DFT results

* SrHfO3 in Pnma, on the r2SCAN structure: mTASK computed smallest valence-to-conduction band separation at the same k-point 5.80 eV; vs experiment: SrHfO3 (Pnma): band gap = 6.1 eV (film, spectroscopic ellipsometry)
* TiS<sub>3</sub> in P2<sub>1</sub>/m, lattice parameters and atomic positions from r2SCAN+rVV10: CAM-B3LYP computed smallest valence-to-conduction band separation at the same k-point 3.91 eV; vs experiment: optical gap = 1.0 eV (rounded literature value)
* B2 CsCl, lattice parameters and atomic positions from r2SCAN+rVV10: DD-r2SCANH with spin-orbit coupling computed smallest valence-to-conduction band separation at the same k-point 8.42 eV; vs experiment: band gap = 8.2 eV
* HoCoO3 in Pnma, on the r2SCAN+U structure: LC-ωPBE (remark: 4f levels left out) computed smallest valence-to-conduction band separation at the same k-point 8.41 eV
* perovskite BaZrS<sub>3</sub>: r2SCAN0 computed smallest valence-to-conduction band separation at the same k-point 2.69 eV; vs experiment: band gap = 1.78 eV (powder, diffuse reflectance)
* Ba<sub>3</sub>Dy<sub>2</sub>P<sub>4</sub>S<sub>16</sub> in Pbcn: DFT-HSE06 (remark: 4f levels left out) computed smallest valence-to-conduction band separation at the same k-point 3.47 eV
* MnPSe3 in R-3: LAK computed smallest valence-to-conduction band separation at the same k-point 2.05 eV; vs experiment: band gap = 2.5 eV
* RbBiGeS4 in P21/c: B3LYP (remark: it relaxed far from the starting structure) computed smallest valence-to-conduction band separation at the same k-point 3.61 eV
* β-Ge<sub>3</sub>N<sub>4</sub>: HSE06+D3 computed smallest valence-to-conduction band separation at the same k-point 3.93 eV
* TlBiS<sub>2</sub> in R-3m: DFT-HSE06 computed smallest valence-to-conduction band separation at the same k-point 0.98 eV; vs experiment: band gap = 0.4 eV
* CsCuZrS<sub>3</sub> in Cmcm, geometry optimized with r2SCAN: HLE17 computed smallest valence-to-conduction band separation at the same k-point 0.96 eV; vs experiment: band gap = 1.42 eV (diffuse reflectance)
* Ba3Ta2Se9 in P21/c, on the r2SCAN+rVV10 structure: B3LYP (remark: it relaxed far from the starting structure) computed smallest valence-to-conduction band separation at the same k-point 2.35 eV; vs experiment: band gap = 1.6 eV (monoclinic Ba3TM2Se9 type, powder, 298 K, UV-vis diffuse reflectance)